SevenNet-0 (machine-learned potential) run on PdNiGe2 in Pmn21, orthorhombic finished: volume = 15 Å³/atom
DFT-PBEsol run on CuGaI4 in I-4, tetragonal, +2.25% biaxial (001) strain at constant perpendicular cell length finished: mean nearest-neighbor separation = 2.578 angstrom, smallest first-neighbour distance of copper = 2.577 angstrom, d_max from Cu to its first coordination shell = 2.577 angstrom
HSE06@PBE run on SiO2 in P6522 finished: calculated min. direct gap = 7.568 eV; vs experiment: SiO2 (P42/mnm): optical gap 8.75 eV (single crystal, 290 K, optical absorption threshold)
DFT-PBEsol run on KNi2In9 in P6/mmm, hexagonal, ε_biax = -1% in the (11-20) plane finished: mean density of states in a window of roughly ±0.4 eV centred on EF = 0.348 states/eV per atom, strain-induced change in total energy = 1.471 meV atom⁻¹, mean biaxial stress (tension positive) = -0.889 GPa
DFT (LDA) run on Fe3Co3Si2 in R3m, rhombohedral, ε_biax = +0.5% in the (0001) plane finished: volume = 10 Å³/atom
PBE+D3 run on Al5P2As3 in R3m, rhombohedral finished: bulk modulus B0 = 76 GPa
DFT-PBEsol run on CrVBi2 in P-3m1, trigonal, ε_biax = -0.8% in the (0001) plane finished: volume = 22 Å³/atom
mBJ run on YSc4GaN6 in Cm, monoclinic finished: calculated band gap = 1.4 eV
DFT (LDA) run on LaInO3 in R-3c, rhombohedral, [0001] axis strained by +2%, remaining dimensions unchanged finished: calculated min. direct gap = 2.843 eV
DFT-PBE run on Li2MgSn in P4/mmm finished: mass per unit volume = 3.356 g/cc, mean nearest-neighbor separation = 2.945 angstrom, lattice constant a = 4.576 angstrom, c-axis lattice parameter = 3.708 angstrom, average nearest-neighbor distance at the 12-coordinate Sn site = 3.042 angstrom
PBE0 run on ScAlN2 in P4/mmm, tetragonal, at a pressure of 6 GPa finished: calculated band gap = 2.5 eV
DFT-r2SCAN run on HfZrN2 in C2/m, C2/m order finished: volume = 12 Å³/atom
DFT-PBEsol run on MnZn3SeTe3 in Amm2, orthorhombic, at a pressure of 2 GPa finished: highest spin moment of any atom = 4.087 Bohr magnetons
optB86b-vdW run on Ca2TiSnO6 in Pmm2 finished: heat of formation = -2.8 eV/atom
PET-OMAD-S (machine-learned potential) run on LiNiAl2 in Fm-3m, cubic finished: lowest Γ-point phonon frequency excluding acoustic modes (imaginary reported as negative) = 216.2 1/cm
optB88-vdW run on alpha-Zr in P63/mmc, hexagonal finished: mean density of states in a window of roughly ±0.2 eV centred on EF = 1.167 states/eV per atom